DFT results

PET-OMAD-S+D3(BJ) (machine-learned potential) gives BaAl2S2Se2 [#66] a volume per atom of 25 Å³/atom. DFT (r2SCAN) gives Rb8K4As3P [Imm2] a volume per atom of 40 Å³/atom. MACE-MPA-0 (machine-learned potential) predicts that the sodium bismuth niobium oxide NaBi2NbO6 [#14] has a volume per atom of 14 Å³/atom. DFT (r2SCAN) predicts that Zr3HfTi2GeSi2 [#38] has a volume per atom of 18 Å³/atom. hybrid DFT (HSE06) gives Pb4Cd2TeSe5 [#5] a volume per atom of 28 Å³/atom. DFT (r2SCAN) gives intermetallic CrPd3Pt [#8] a volume per atom of 15 Å³/atom. SevenNet-0 (machine-learned potential) predicts that the strontium silver aluminum selenide SrAg2AlSe4 [#23] has a volume per atom of 26 Å³/atom. DFT (r2SCAN) gives titanium trialuminide [#69] a volume per atom of 16 Å³/atom. PET-OMAD-S (machine-learned potential) gives intermetallic Zr7ScPb8 [#8] a volume per atom of 24 Å³/atom. DFT (r2SCAN) predicts that SrInSnH [P3m1] has a volume per atom of 25 Å³/atom. SG4 predicts that Cd2SnSiP4 [#40] has a volume per atom of 23 Å³/atom. MACE-MPA-0+D3(BJ) (machine-learned potential) gives Ca4Bi4O8IBr3 [#8] a volume per atom of 20 Å³/atom. rigid-ion Morse (force field) gives the calcium magnesium tin oxide CaMgSn2O6 [#146] a volume per atom of 12 Å³/atom. Stillinger-Weber (force field) gives HgZnSSe [#17] a volume per atom of 24 Å³/atom. DFT (PBEsol) predicts that CdSe [P42/mnm] has a volume per atom of 30 Å³/atom. When CdSe (P63mc) is measured, the volume is 28.05 Å³/atom (diffraction). hybrid DFT (HSE06) predicts that Co2Ni2InSnSb2 [#25] has a volume per atom of 17 Å³/atom. Stillinger-Weber (force field) gives Zn2Cd3SeTe4 [P1] a volume per atom of 30 Å³/atom. LAK gives the potassium silver gold arsenide K3AgAu2As2 [#12] a volume per atom of 29 Å³/atom. PET-OMAD-S (machine-learned potential) predicts that Ca2Rh2SiGeN2 [P21/m] has a volume per atom of 16 Å³/atom. DFT (r2SCAN) predicts that NaCa2NTe [#12] has a volume per atom of 22 Å³/atom. DFT (PBEsol) predicts that GeSiO4 [#9] has a volume per atom of 15 Å³/atom. MACE-MPA-0 (machine-learned potential) gives the potassium ruthenium oxide KRuO3 [#14] a volume per atom of 20 Å³/atom. rev-vdW-DF2 predicts that intermetallic Ti3V3Pt2 [#155] has a volume per atom of 15 Å³/atom. EAM (force field) gives intermetallic TiCo4Cu [#216] a volume per atom of 13 Å³/atom. HSE06+D3 gives Bi3SbS2Te4 [Pm] a volume per atom of 31 Å³/atom. DFT (LDA) gives TiNb2Mo [F-43m] a volume per atom of 16 Å³/atom. DFT (r2SCAN) predicts that VB [P21/m] has a volume per atom of 9 Å³/atom. In experiments on VB (Cmcm), the volume is 9.43 Å³/atom (diffraction). DFT (r2SCAN) gives BaSbAsO6 [P312] a volume per atom of 15 Å³/atom. optPBE-vdW gives TaSnSSe3 [#6] a volume per atom of 26 Å³/atom. DFT (PBEsol) predicts that intermetallic Zr3RuRh2 [#164] has a volume per atom of 17 Å³/atom. PET-OMat-S (machine-learned potential) gives Ca8As4BrClI2 [#10] a volume per atom of 30 Å³/atom. DFT (r2SCAN) predicts that IrAsTe [#198] has a volume per atom of 20 Å³/atom.